Calculations on Ca2 Sb2 Te5 (space group P-3m1) with PBE+D3(BJ) yield a cell volume per atom of 31.5 Å³/atom.
Calculations on Cr3RuCN3 (space group P3m1) with PBEsol yield a cell volume per atom of 8.4 Å³/atom.
With r²SCAN, we obtain for Os1 P1 Ti1 (space group P-62m) (-2% biaxial strain in the (10-10) plane) a cell volume per atom of 13.5 Å³/atom.
Calculations on anti-Ruddlesden–Popper Ba$_{4}$As$_{2}$O (space group I4/mmm) with LDA yield a cell volume per atom of 31.1 Å³/atom.
Calculations on Ba2AuSbS4 (space group Pmmm) (at 1.5 GPa) with PBE (remark: doubtful: it relaxed to a cell whose proportions differ from the given one's by over 8%) yield a cell volume per atom of 27.8 Å³/atom.
In the lab, ZnS (F-43m) shows a volume of 20.51 Å³/atom (diffraction). With r²SCAN, we obtain for zinc-blende ZnS (space group F-43m) a cell volume per atom of 19.5 Å³/atom.
With PBEsol, we obtain for O2 Ru1 S2 Sr2 (space group I4/mmm) a cell volume per atom of 16.9 Å³/atom.
With optB88-vdW, we obtain for ordered W$_{0.75}$Mo$_{0.25}$S$_{2}$ (space group Imm2) (-3% uniaxial strain along [100]) a cell volume per atom of 18.0 Å³/atom.
Calculations on TiCrO3 (space group R32) (+2% biaxial strain in the (0001) plane) with SevenNet-l3i5 (machine-learned potential) yield a cell volume per atom of 11.3 Å³/atom.
With r²SCAN, we obtain for In2 Ni1 (space group Fm-3m) a cell volume per atom of 19.6 Å³/atom.
Calculations on Ag1 Au1 Ni1 Pb1 (space group R-3m) (at 5 GPa) with PBE yield a cell volume per atom of 17.5 Å³/atom.
In experiments on Co (Fm-3m), the volume is 11.17 Å³/atom (diffraction). Calculations on cobalt (space group Fm-3m) with LDA yield a cell volume per atom of 10.0 Å³/atom.
Experiment gives LiAg (Pm-3m) a volume of 15.90 Å³/atom (diffraction). Calculations on B2 LiAg with PBEsol yield a cell volume per atom of 15.0 Å³/atom.
With r²SCAN, we obtain for ordered InP$_{0.4}$As$_{0.6}$ (space group Imm2) a cell volume per atom of 27.4 Å³/atom.
When TiN (Fm-3m) is measured, the volume is 9.51 Å³/atom (diffraction). With revTPSS, we obtain for delta-titanium mononitride a cell volume per atom of 9.5 Å³/atom.
With PET-OMat-S (machine-learned potential), we obtain for Ni1 Si1 Ti2 (space group I-4m2) a cell volume per atom of 14.1 Å³/atom.